DFT results

orthorhombic TaNb3C2N2 in Pmm2, orthorhombic, 2/2 SL / GGA-PBE / near-Fermi-level density of states (DOS, window half-width ≈ 0.4 eV) 0.400 states/eV per atom
hexagonal NiSn in P63/mmc, hexagonal / LDA / near-Fermi-level density of states (DOS, window half-width ≈ 0.4 eV) 0.515 states/eV per atom
tetragonal TcNi in P4/mmm, tetragonal, 3/3 SL / GGA-PBEsol / near-Fermi-level density of states (DOS, window half-width ≈ 0.4 eV) 1.306 states/eV per atom
ScAu3 in P63/mmc / GGA-PBE / near-Fermi-level density of states (DOS, window half-width ≈ 0.4 eV) 0.525 states/eV per atom
orthorhombic PtPdGe2 in Pmn21, orthorhombic / GGA-PBE / near-Fermi-level density of states (DOS, window half-width ≈ 0.4 eV) 0.294 states/eV per atom
orthorhombic Au2Pd2In3Sn in Pmm2, orthorhombic / r2SCAN+SOC / near-Fermi-level density of states (DOS, window half-width ≈ 0.4 eV) 0.350 states/eV per atom
trigonal MnCdSn2N2P2 in P3m1, trigonal, 1/1 SL / GGA-PBE / near-Fermi-level density of states (DOS, window half-width ≈ 0.4 eV) 0.437 states/eV per atom / spin polarization P close to the Fermi level 0.79 % / highest spin moment of any atom 1.699 Bohr magnetons
orthorhombic PbSi2Ge3 in Imm2, orthorhombic / SCAN / near-Fermi-level density of states (DOS, window half-width ≈ 0.4 eV) 0.071 states/eV per atom
orthorhombic MoWGe2Si2 in Cmmm, orthorhombic, 1/1 SL / WC / near-Fermi-level density of states (DOS, window half-width ≈ 0.4 eV) 0.197 states/eV per atom
orthorhombic PdNiGe2 in Pmn21, orthorhombic / GGA-PBEsol / near-Fermi-level density of states (DOS, window half-width ≈ 0.4 eV) 0.303 states/eV per atom
trigonal CoPtNi in P3m1, trigonal / WC / near-Fermi-level density of states (DOS, window half-width ≈ 0.4 eV) 1.170 states/eV per atom / spin polarization P close to the Fermi level -62.07 % / highest spin moment of any atom 1.830 Bohr magnetons
orthorhombic Co2NiPtGe2Si2 in Pmm2, orthorhombic, 1/1 SL / GGA-PBE (remark: doubtful) / near-Fermi-level density of states (DOS, window half-width ≈ 0.4 eV) 0.478 states/eV per atom / spin polarization P close to the Fermi level -22.96 %
Pd2SnGe in Pmn21 / GGA-PBE / near-Fermi-level density of states (DOS, window half-width ≈ 0.4 eV) 0.278 states/eV per atom
tetragonal Ba2TiRuO6 in P4/mmm, tetragonal / TPSS / near-Fermi-level density of states (DOS, window half-width ≈ 0.4 eV) 0.251 states/eV per atom / spin polarization P close to the Fermi level -15.92 % / highest spin moment of any atom 1.243 Bohr magnetons
AlGaSb2 in C222 / GGA-PBEsol / near-Fermi-level density of states (DOS, window half-width ≈ 0.4 eV) 0.373 states/eV per atom
monoclinic PtPdSe4 in P2/m, monoclinic / GGA-PBE / near-Fermi-level density of states (DOS, window half-width ≈ 0.4 eV) 0.351 states/eV per atom
orthorhombic Nb2Re in Fmmm, orthorhombic / GGA-PBEsol / near-Fermi-level density of states (DOS, window half-width ≈ 0.4 eV) 0.622 states/eV per atom
tetragonal BaAl2Ga2 in I4/mmm, tetragonal, 1/1 SL / GGA-PBEsol / near-Fermi-level density of states (DOS, window half-width ≈ 0.4 eV) 0.299 states/eV per atom
Ru in Fm-3m / r²SCAN / near-Fermi-level density of states (DOS, window half-width ≈ 0.4 eV) 1.069 states/eV per atom / direction-averaged ωp 10.57 eV / mean ρ0 × λ over crystal directions 3.559 10⁻¹⁶ Ω m² [lab value: Ru (P63/mmc): product of resistivity and mean free path = 5.06 10⁻¹⁶ Ω m² (film, by Fuchs' model, Fuchs-Sondheimer fit of resistivity against thickness)]
monoclinic Sc2Nb2AuAg in Cm, monoclinic / GGA-PBE / near-Fermi-level density of states (DOS, window half-width ≈ 0.4 eV) 0.800 states/eV per atom
hexagonal MoCrAlC in P63mc, hexagonal / GGA-PBE / near-Fermi-level density of states (DOS, window half-width ≈ 0.4 eV) 0.736 states/eV per atom
tetragonal La2Pt4AlGeSi2 in P4mm, tetragonal, 1/1 SL / MS2 / near-Fermi-level density of states (DOS, window half-width ≈ 0.4 eV) 0.511 states/eV per atom
hexagonal MoTaSe4 in P-6m2, hexagonal / rev-vdW-DF2 / near-Fermi-level density of states (DOS, window half-width ≈ 0.4 eV) 0.361 states/eV per atom
cubic DyPtBi in F-43m, cubic / LDA (remark: doubtful) / near-Fermi-level density of states (DOS, window half-width ≈ 0.4 eV) 2.743 states/eV per atom / spin polarization P close to the Fermi level -89.10 %